Calculated properties

We ran PBEsol on ScGaO3 [R3c] (+2% biaxial strain in the (0001) plane) and found that its V/N is 10.9 Å³ per atom.

When a nanosheet of HfSnSeS3 (+2% uniaxial strain along a shortest lattice vector) is calculated with PBEsol, the in-plane transverse strain is -0.699 %.

When ordered Sc0.6Al0.4N [R-3m, no. 166] (+4.5% shear strain between [1-100] and [0001]) is calculated with PBEsol, the mean nearest-neighbour (NN) spacing is 2.087 Å, the smallest first-neighbour distance of aluminum is 2.036 Å and the maximum first-shell Al–neighbour separation r_max is 2.128 Å.

When ordered GaSe0.75S0.25 [P3m1, no. 156] (+2% uniaxial strain along [1-100], other dimensions held) is calculated with HSE06@PBE, the calculated direct band gap is 1.419 eV.

We ran MACE-MPA-0 (machine-learned potential) on ScAlAs2 [I41/amd] and found that its lowest optical-branch frequency at the BZ center (negative for an imaginary mode) is 20.96 1/cm.

We ran PBEsol on the Co-Ni compound Co2Ni [I4/mcm, no. 140] and found that its formation energy is 0.25 eV atom⁻¹.

We ran HSE06 on a nanosheet of PbSTe (on the lattice of SnSTe) and found that its calculated E_g is 0.00 eV.

When the Ni-Pt-Pd compound Ni2PtPd [P4/mmm, no. 123] is calculated with MACE-MPA-0 (machine-learned potential), the Voigt–Reuss–Hill shear modulus is 80.38 GPa, the Young's modulus (Voigt–Reuss–Hill average) is 212.6 GPa, the second-order elastic constant C11 is 305.2 GPa, the second-order elastic constant C12 is 120.5 GPa, the second-order elastic constant C13 is 171.7 GPa and the second-order elastic constant C33 is 258.1 GPa.

When LaSc2S4Cl [P4/mmm, no. 123] is calculated with PET-MAD-S 1.6 (machine-learned potential), the V/N is 28.9 Å³ per atom.

When the Ni-Cu compound NiCu [I41/amd, no. 141] (+2.25% biaxial strain in the (001) plane, other dimensions held) is calculated with MACE-MPA-0 (machine-learned potential), the strain energy E_s is 11.19 meV atom⁻¹ and the average in-plane normal stress (+ tensile, − compressive) is 6.652 GPa.

When ordered PbS0.75Te0.25 [P1, no. 1] is calculated with PBE, the calculated E_g is 0.59 eV.

We ran PBEsol on TiNbSiGe [Pmmm, no. 47] and found that its lattice constant a is 3.577 Å, its unit-cell edge length b is 4.590 Å, its c-axis lattice parameter is 7.544 Å, its volumetric mass density is 6.474 g cm⁻³ and its mean nearest-neighbour (NN) spacing is 2.581 Å.

When BaSrCuO3 (barium strontium copper oxide) [Imm2, no. 44] (+2% biaxial strain in the (001) plane) is calculated with SevenNet-0+D3(BJ) (machine-learned potential), the strain energy E_s is 5.989 meV atom⁻¹ and the average in-plane normal stress (+ tensile, − compressive) is 2.887 GPa.

When InGaAl4As6 (indium gallium aluminum arsenide) [P3m1, no. 156] is calculated with PBE0@PBE, the calculated direct band gap is 2.093 eV.

When CdMn3Te4 [P-3m1] is calculated with PBE (remark: not the ground state), the electronic DOS in a window of about ±0.2 eV centered on the Fermi energy is 0.574 states/eV per atom, the DOS spin polarization near E_F is 16.94 % and the largest local magnetic moment (spin contribution) is 3.986 μB.

We ran RPBE+D3 on indium bismuthide (InBi) [Pmmn, no. 59] (-3% biaxial strain in the (001) plane) and found that its density of states at the Fermi level is 0.451 states/eV per atom.

We ran PET-OMat-S (machine-learned potential) on Ba3ZrTi2O9 [Cmm2] and found that its V/N is 14.1 Å³ per atom.

When L12 TiPt3 [Pm-3m] (on the lattice of VPt3) is calculated with LDA, the second-order elastic constant C44 is 179.7 GPa, the Poisson's ratio (Hill) is 0.306, the aggregate compressional wave velocity V_P is 5.241 km s⁻¹, the polycrystalline shear wave velocity is 2.772 km s⁻¹ and the θ_D from elastic constants is 381.1 K.

We ran HSE06 on GeSb2Te4 [R3m] (remark: doubtful: the step to a band edge, which was taken from another method's bands, may not hold here) and found that its calculated direct band gap is 0.324 eV.

When LiLaTe2O8 [I-4] is calculated with mBJ, the conduction-band effective mass is 0.79 m_0.

We ran PBEsol on Rb2Zn3GeAs4 [C222, no. 21] (-2% biaxial strain in the (001) plane) (remark: doubtful) and found that its electronic DOS in a window of about ±0.2 eV centered on the Fermi energy is 0.116 states/eV per atom.

When demicheleite-(Br) (bismuth sulfobromide) (+1.5% uniaxial strain along [010]) is calculated with PBE+D3(BJ), the V/N is 26.9 Å³ per atom. In the lab, unstrained BiSBr (Pnma) shows a volume of 26.00 Å³/atom (diffraction).

When 2H-CuScO2 [P63/mmc] is calculated with PET-OMAD-S (machine-learned potential) (remark: without LO-TO splitting), the top zone-centre optical mode is 739 1/cm.

When BaSrZrNbO6 [F-43m, no. 216] is calculated with PBE (remark: doubtful: it includes the strain energy of another functional's geometry), the formation energy is -3.01 eV atom⁻¹.